Calculated properties

## C1 Ge3 (P3m1), under 4 GPa pressure
GFN1-xTB (tight binding) results
cell volume per atom: 18 Å³ per atom

## Cd1 Pb1 S2 (P-4m2)
BLYP results
cell volume per atom: 33 Å³ per atom

## 4H-SiC (P63mc), at 8 GPa
PBEsol results
cell volume per atom: 10 Å³ per atom
lab value: SiC (51-layer polytype, R3m) at ambient pressure: volume = 10.34 Å³/atom (diffraction)

## B1 Ge2 Nb1 (R3m)
PBEsol results
cell volume per atom: 15 Å³ per atom

## berthierite (FeSb2S4) (Pnma), under 2 GPa pressure
PET-OMAD-S (machine-learned potential) results
cell volume per atom: 18 Å³ per atom
lab value: FeSb2S4 (Pnma) at ambient pressure: volume = 21.65 Å³/atom (diffraction)

## As1 In1
r2SCAN+D3(BJ) results
cell volume per atom: 28 Å³ per atom
lab value: volume = 27.79 Å³/atom (diffraction)

## Be1 Bi3 P1 S4 (P-43m)
LDA results
cell volume per atom: 23 Å³ per atom

## B2 C1 Ni2 Y1 (I4/mmm), under 6 GPa pressure
PBE results
cell volume per atom: 11 Å³ per atom

## Cd3 S1 Se2 (P-3m1), under 3 GPa pressure
PBEsol results
cell volume per atom: 21 Å³ per atom

## antiperovskite Mn4N (Pm-3m)
PBE results
remark: doubtful
cell volume per atom: 10 Å³ per atom
lab value: volume = 11.57 Å³/atom (diffraction)

## Cr1 Cu1 Te2 (P-4m2), under uniaxial strain of -1% in the [100] direction
SevenNet-0 (machine-learned potential) results
cell volume per atom: 28 Å³ per atom

## SnSi4Ge5 (R3m), -0.8% uniaxial strain along [0001]
PET-OMAD-S (machine-learned potential) results
cell volume per atom: 22 Å³ per atom

## Co1 Fe1 (P-3m1), -0.5% equibiaxial strain in (10-10)
MACE-MPA-0 (machine-learned potential) results
cell volume per atom: 12 Å³ per atom
lab value: unstrained Co1 Fe1 (Pm-3m): volume = 11.66 Å³/atom (diffraction)

## Cd1 S2 Zn1 (P-4m2), under 3 GPa pressure
Stillinger-Weber (force field) results
cell volume per atom: 21 Å³ per atom

## NbN (Fm-3m)
r2SCAN results
cell volume per atom: 11 Å³ per atom
lab value: volume = 10.57 Å³/atom (diffraction)

## Mg4 Se9 Ta2 (P-3c1)
PBEsol results
cell volume per atom: 23 Å³ per atom